Computed values

Formula, Symmetry, System, Theory, Remark, Result, lab value
fluorite TiO2, -, -, PBEsol, -, V/N 9.1 A^3/atom, TiO2 (P42/mnm): volume 10.41 Å³/atom (diffraction)
ordered AgTa0.5Nb0.5O3, "R3, No. 146", "(0001)-plane biaxial strain: +2%, cell clamped out of plane", MACE-MPA-0 (machine-learned potential), -, E(ε) − E(0) 8.486 meV atom⁻¹; direction-averaged in-plane stress σip (positive for tension) 4.925 GPa, -
Co5Ir, "Amm2, No. 38", +2% equibiaxial strain in (100), SevenNet-l3i5 (machine-learned potential), -, V/N 12.0 A^3/atom, -
GeSiC2, R3m, -, PBE, -, V/N 11.3 A^3/atom, -
TaGaSr2O6, "I4/m, No. 87", -1% equibiaxial strain in (001), mBJ, -, computed bandgap 5.28 eV, -
Zn2MgO3, "Imm2, No. 44", under 20 GPa pressure, MACE-MPA-0 (machine-learned potential), -, V/N 10.9 A^3/atom, -
Zn6Co2Ir9B5, "Pmm2, No. 25", -, PBE, -, net magnetization 0.02 μB per atom, -
ordered PbS0.2Te0.8, "I4/mmm, No. 139", under 2 GPa pressure, SCAN, -, computed bandgap 0.50 eV, -
Sc5SbSe4Te5, "Cm, No. 8", -, MACE-MPA-0 (machine-learned potential), -, compression modulus 17 GPa, -
ordered Ta0.5Nb0.5N, "Cm, No. 8", -, PBEsol, -, computed bandgap 0.48 eV, -
B1 TlCl, -, cell parameters taken from KCl, HSEsol, -, computed bandgap 2.62 eV, "unstrained TlCl (Pm-3m): band gap 3.2 eV (single crystal, luminescence excitation spectra)"
TiKOS, "Pmm2, No. 25", -, PBE, -, density of states N(E) averaged over approximately EF ± 0.2 eV 0.481 states/eV per atom; average Fermi velocity 1.794 10⁵ m/s; spin polarization near the Fermi level 93.36 %; largest single-site spin moment (m_max) 0.710 Bohr magnetons, -
Al3AgSn, Cm, -, PET-OMat-S (machine-learned potential), -, V/N 19.2 A^3/atom, -
Ni2CoFe, "Pmmm, No. 47", -1% equibiaxial strain in (001), SevenNet-l3i5 (machine-learned potential), -, E(ε) − E(0) 2.662 meV atom⁻¹; direction-averaged in-plane stress σip (positive for tension) -3.895 GPa, -
Bi2Sn4Cu5Au, "Cm, No. 8", -1.5% equibiaxial strain in (001), r2SCAN, -, V/N 20.0 A^3/atom, -
Ru2CoNiSi8, Cm, -2% uniaxial strain along [010], PET-OMat-S (machine-learned potential), -, E(ε) − E(0) 2.660 meV atom⁻¹; tension-positive uniaxial stress -2.984 GPa, -
ordered NiS0.5Te0.5, "R3m, No. 160", -1.2% equibiaxial strain in (0001), LDA, -, V/N 16.1 A^3/atom, -
In3Ga2AlN6, Cm, -, HSE03, -, computed bandgap 1.60 eV, -
Mg2YbSb2, "P-3m1, No. 164", +0.75% equibiaxial strain in (0001), PET-OMat-S (machine-learned potential), doubtful: it relaxed to a cell whose proportions differ from the given one's by over 8%, V/N 27.2 A^3/atom, unstrained Mg2YbSb2 (P-3m1): volume 28.24 Å³/atom (diffraction)
breithauptite (NiSb), -, relaxed from P63/mmc, PBEsol, -, compression modulus 129 GPa, -
La2S2Te, "I4/mmm, No. 139", under 4 GPa pressure, PBEsol, doubtful, ε∞ (isotropic average) 10.41; mean long-wavelength refractive index 3.227, -
Zn4SnSeTe4, "R3m, No. 160", -, MACE-MPA-0 (machine-learned potential), doubtful: it includes the strain energy of another functional's geometry, formation enthalpy -0.25 eV atom⁻¹, -
ZnSiN2, "P3m1, No. 156", +2.25% equibiaxial strain in (0001), PBEsol, -, V/N 10.8 A^3/atom, -
CuNi, R-3m, on the lattice of PdNi, LDA, -, net magnetization 0.04 μB per atom, -
ordered CdSn0.5Ge0.5O3, "R3, No. 146", -, MACE-MPA-0 (machine-learned potential), -, C44 70.18 GPa; ν (Hill average) 0.290; polycrystalline longitudinal elastic wave velocity vl 5.904 km/s; shear sound speed (polycrystalline) 3.210 km/s; Debye temperature from elastic constants 468.9 K, -
ordered CsGeCl1.5Br1.5, "Cm, No. 8", under 0.5 GPa pressure, HSE06@PBE, -, computed bandgap 1.10 eV, -
CdTe, P6422, -2% uniaxial strain along [0001], Stillinger-Weber (force field), -, V/N 32.3 A^3/atom, unstrained CdTe (F-43m): volume 34.01 Å³/atom (diffraction)
Al5GaP3As3, "P3m1, No. 156", +1% equibiaxial strain in (0001), r2SCAN, without LO-TO splitting, highest Γ-point phonon frequency 461 cm⁻¹, -
2H-WSSe, P63mc, +1% biaxial strain in the (0001) plane, PBE+D3(BJ), -, lowest ω_opt(Γ) (< 0 if imaginary) 27.33 cm⁻¹; ε∞ (isotropic average) 12.53; mean long-wavelength refractive index 3.540, -
AlTi3C2, "P6_3/mmc, No. 194", -2% equibiaxial strain in (0001), PBEsol, -, E(ε) − E(0) 13.66 meV atom⁻¹; direction-averaged in-plane stress σip (positive for tension) -8.988 GPa, -
ordered W0.25Mo0.75Se0.75S0.75Te0.5, "Pm, No. 6", +1.5% equibiaxial strain in (001), MACE-MPA-0+D3(BJ) (machine-learned potential), -, E(ε) − E(0) 5.566 meV atom⁻¹; direction-averaged in-plane stress σip (positive for tension) 2.805 GPa, -
Al6NbTi, "Cmmm, No. 65", -, PBE, -, compression modulus 116 GPa, -